First-principles data

Q: What does a Pourbaix diagram (r2SCAN, with tabulated energies of ions and oxides) give for Mg₃Hg₂In intermetallic (space group Pmma) (pH: 7)?
A: The aqueous decomposition free energy ΔG_pbx at 1.23 V and pH 7 is 4.14 eV atom⁻¹, the dissolved plus gaseous atom fraction on an O- and H-free basis (pH = 7, E = 1.23 V) is 83 % and the volume of O-bearing solid corrosion products normalized to the volume of material consumed (pH 7, 1.23 V) is 0.5.